First-principles data

| formula | space group | case | method | calculated band-gap energy [eV] | lab value |
|---|---|---|---|---|---|
| monoclinic Mo3SiGe5 | C2, No. 5 | - | hybrid DFT (HSE06) | 0.39 | - |
| rhombohedral ScGaN2 | R-3m, No. 166 | at 7.5 gigapascals | hybrid DFT (HSE06) | 2.60 | - |
| rhombohedral SrTiN2 | R-3m, No. 166 | at the lattice parameters of SrHfN2 | WC | 0.00 | unstrained SrTiN2 (P4/nmm): band gap 1.63 eV (polycrystal, optical absorption edge) |
| orthorhombic Cd3ZnTe3S | Pmm2, No. 25 | +2% axial strain along [001] at fixed cross-section | DFT (r2SCAN) | 0.77 | - |
| rhombohedral ZnSnCl6 | R-3, No. 148 | - | DSH | 4.23 | - |
| trigonal GaAl5N6 | P3m1, No. 156 | ε_[0001] = -3%, uniaxial | DFT (r2SCAN) | 3.54 | - |
| GeSiC2 | P-6m2 | at 4.5 GPa | DFT (LDA) | 0.95 | - |
| tetragonal RuAl7 | P4/mmm, No. 123 | - | hybrid DFT (HSE06) | 0.00 | - |